First-principles data

- LiBaYAs2 (I-4m2): HSEsol calculated bandgap energy 1.1 eV
- calcium thioaluminate (CaAl2S4) (Pc): r²SCAN+rVV10 calculated bandgap energy 3.9 eV [experimental value: CaAl2S4 (Fddd): band gap = 4.83 eV (single crystal, 13 K, optical absorption)]